Task: estimate the DFT-r2SCAN result for Al8 Cu1 Y2 [P4/mmm, tetragonal].
Answer: shear elastic modulus 58 GPa and tensile modulus 141 GPa

Q: What does DFT-r2SCAN give for Bi31OsO32Se16 [P4mm]?
A: The average volume per atom is 18.6 Å3/atom.

Task: estimate the DFT-PBEsol result for Mo1 Zn3 [Pm-3m, cubic].
Answer: formation energy per atom -0.06 eV atom⁻¹

Q: What does DFT-r2SCAN give for the (110) surface of MgGaAlO4 [Imma]?
A: The surface formation energy is 1.71 J/m^2.

Task: estimate the DFT-r2SCAN result for N5 Rb3 W2 [I4<sub>1</sub>, tetragonal].
Answer: bulk modulus K 35 GPa

Task: estimate the DFT-r2SCAN result for the (210) facet of Ge1 Pd1 Zr1 [Pnma, orthorhombic] (remark: on (210), nearest to Pd).
Answer: r2SCAN H<sub>2</sub>(g) dissociative chemisorption barrier 0.126 eV

Task: estimate the DFT-r2SCAN result for KTaO3 [Pm-3m].
Answer: crystal density 7.01 g/cm3, energy relative to the most stable decomposition products -86 meV/atom and cohesive energy E<sub>c</sub> 6.39 eV atom⁻¹
Experimentally, it has a density of 7.022 g/cm³ (cubic perovskite, calculated from crystal structure).

Q: What does DFT-r2SCAN give for C8 Ir1 Sc15 [P3m1, trigonal]?
A: The formation energy per atom is -0.51 eV atom⁻¹.

Q: What does DFT-r2SCAN give for the (02-21) facet of BaPb3-type YAl<sub>3</sub>?
A: The surface formation energy is 1.27 J/m^2.

Q: What does DFT-r2SCAN give for the (110) facet of O5 Ti2 V1 [Cmcm, orthorhombic]?
A: The E<sub>vac</sub> − E<sub>F</sub> is 3.63 eV.

Q: What does r2SCAN+rVV10 give for Ge1 La2 Pt3 [Pmm2, orthorhombic] (remark: with spin-orbit coupling)?
A: The energy relative to the most stable decomposition products is 56 meV/atom.

Task: estimate the DFT-r2SCAN result for Ge2 Pd8 Sb1 [C2/m, monoclinic].
Answer: average volume per atom 15.7 Å3/atom

Q: What does HSE06, as a correction to r2SCAN+rVV10 give for the (110) surface of MgCd3S4 [P-43m]?
A: The ionisation energy (IE) of the most stable crystal face calculated with HSE06 is 6.84 eV and the electron affinity (EA) from the HSE06 hybrid functional is 4.07 eV.

Task: estimate the DFT-r2SCAN result for As1 O4 Tl3 [P6<sub>3</sub>, hexagonal].
Answer: formation energy per atom -1.18 eV atom⁻¹

Task: estimate the the study of adsorption in HSE06 (starting from r2SCAN's structures) result for the (101) facet of Ag1 In1 S4 Zn2 [I-42m, tetragonal].
Answer: E<sub>ads</sub> of CO (HSE06) -0.37 eV

Q: What does DFT-r2SCAN give for Se4 V2 Zr1 [C2/m, monoclinic]?
A: The shear elastic modulus is 42 GPa and the tensile modulus is 104 GPa.

Q: What does r2SCAN+rVV10 give for Al4 Nb2 Tm1 [I4/mmm, tetragonal]?
A: The formation energy per atom is -0.47 eV atom⁻¹.

Q: What does DFT-r2SCAN give for Y5Si6 [Cmmm]?
A: The bulk modulus K is 95 GPa.

Task: estimate the DFT-PBEsol result for Co3In2O8 [C2/m].
Answer: total magnetic moment per atom 0.08 μ_B/atom

Task: estimate the r2SCAN+rVV10 result for ScHfSb [I4/mmm].
Answer: average volume per atom 22.4 Å3/atom

Q: What does r2SCAN+rVV10 give for the (100) facet of anti-Th3P4-type La<sub>4</sub>Bi<sub>3</sub>?
A: The surface formation energy is 0.90 J/m^2.

Q: What does r2SCANh give for Ba24 Ge7 Mo1 O40 [I-4m2, tetragonal]?
A: The computed bandgap energy is 1.62 eV.

Task: estimate the r2SCAN+rVV10 result for A15 V3Si [Pm-3n].
Answer: shear elastic modulus 89 GPa and tensile modulus 233 GPa
When it is measured, the Young's modulus is 213 GPa (ultrasonic).

Task: estimate the DFT-PBEsol result for NiAs-type PtSb [P6<sub>3</sub>/mmc, hexagonal].
Answer: crystal density 12.77 g/cm3, energy relative to the most stable decomposition products -5 meV/atom and total density of states (TDOS) at E<sub>F</sub> 0.46 per eV per atom

Task: estimate the RPBE result for the (10-10) facet of Cu1 In3 Zr5 [P-62m, hexagonal].
Answer: COOH adsorption energy (RPBE) -2.25 eV, HCOO adsorption energy (RPBE) -3.31 eV and E<sub>ads</sub>(COOH) − E<sub>ads</sub>(HCOO) (RPBE) 1.059 eV

Q: What does DFT-r2SCAN give for Dy3 S2 [R-3m, rhombohedral] (remark: 4f levels left out)?
A: The computed bandgap energy is 0.00 eV.

Q: What does DFT-PBEsol give for Cu15 Te8 [P3m1, trigonal]?
A: The average surface energy of the equilibrium crystal shape is 0.23 J/m^2, the area fraction of the dominant facet family in the Wulff shape is 55 %, the degree of flatness of the equilibrium particle shape is 2.41, the elongation ratio of the Wulff shape is 1 and the ΔE<sub>f</sub> (5 nm particle) is 0.015 eV atom⁻¹.

Q: What does phonons alone in r2SCAN, at 300 K give for Co1 In3 [P4<sub>2</sub>/mnm, tetragonal]?
A: The electronic mean free path ℓ at T = 300 K calculated with r²SCAN is 11.0 nm.

Task: estimate the DFT-HSE06 result for Al4 As4 Cd1 S1 [Pmn2<sub>1</sub>, orthorhombic].
Answer: computed bandgap energy 2.28 eV

Task: estimate the DFT-r2SCAN result for Al2 C2 N1 Ti5 [R-3m, rhombohedral].
Answer: total magnetic moment per atom 0.00 μ_B/atom

Task: estimate the DFT-r2SCAN result for CuZn18W17N36 [P3m1].
Answer: crystal density 11.39 g/cm3, energy relative to the most stable decomposition products 111 meV/atom and cohesive energy E<sub>c</sub> 5.04 eV atom⁻¹

Q: What does PBE0 give for Cs2SnS3 [C2/m]?
A: The computed smallest direct band-gap energy E<sub>g</sub>,dir is 4.22 eV, the computed fundamental gap including spin–orbit effects is 4.21 eV, the crystal density is 3.52 g/cm3 and the energy relative to the most stable decomposition products is -35 meV/atom.